DFT results

DFT (PBEsol) run on anhydrite (CaO₄S) (remark: without LO-TO splitting) finished: highest Γ-point phonon frequency = 1126 cm-1; vs measured: highest zone-centre phonon 1160 cm⁻¹ (Raman)
PET-OMat-S+D3(BJ) (machine-learned potential) run on BiSb3S6 [R3m] (remark: without LO-TO splitting) finished: highest Γ-point phonon frequency = 292 cm-1
r2SCAN meta-GGA run on cubic O₃PbTi (remark: without LO-TO splitting) finished: highest Γ-point phonon frequency = 491 cm-1; vs measured: O3PbTi (tetragonal perovskite, P4mm): highest zone-centre phonon 626.8 cm⁻¹ (ceramic, 300 K, unpolarised Raman)
DFT-LDA run on HSi₃ [P-3m1, No. 164] (remark: without LO-TO splitting) finished: highest Γ-point phonon frequency = 2165 cm-1
DFT (PBEsol) run on H₆Na₂Pt [Fm-3m, No. 225], +2% biaxial strain in the (001) plane (remark: without LO-TO splitting) finished: highest Γ-point phonon frequency = 2112 cm-1
DFT (PBE) run on In₂PSb [P3m1, No. 156], +0.5% uniaxial strain along [0001] (remark: without LO-TO splitting) finished: highest Γ-point phonon frequency = 275 cm-1
r2SCAN meta-GGA run on C₂NbV [P-6m2, No. 187], -3% biaxial strain in the (0001) plane (remark: without LO-TO splitting) finished: highest Γ-point phonon frequency = 718 cm-1
SevenNet-l3i5 (machine-learned potential) run on HfO₈Ta₃ [Cmmm, No. 65] (remark: without LO-TO splitting) finished: highest Γ-point phonon frequency = 489 cm-1
DFT (PBEsol) run on N₃Nb₂Ta [R32, No. 155], -1% biaxial strain in the (0001) plane (remark: without LO-TO splitting) finished: highest Γ-point phonon frequency = 591 cm-1
SCAN run on cubic AlSb (remark: without LO-TO splitting) finished: highest Γ-point phonon frequency = 321 cm-1; vs measured: highest zone-centre phonon 319 cm⁻¹ (infrared reststrahlen reflectivity)
PET-MAD-S 1.6 (machine-learned potential) run on Si₅Sn₇ [C2, No. 5] (remark: without LO-TO splitting) finished: highest Γ-point phonon frequency = 423 cm-1
MACE-MPA-0 (machine-learned potential) run on In4GaAlAs6 [Cm] (remark: without LO-TO splitting) finished: highest Γ-point phonon frequency = 314 cm-1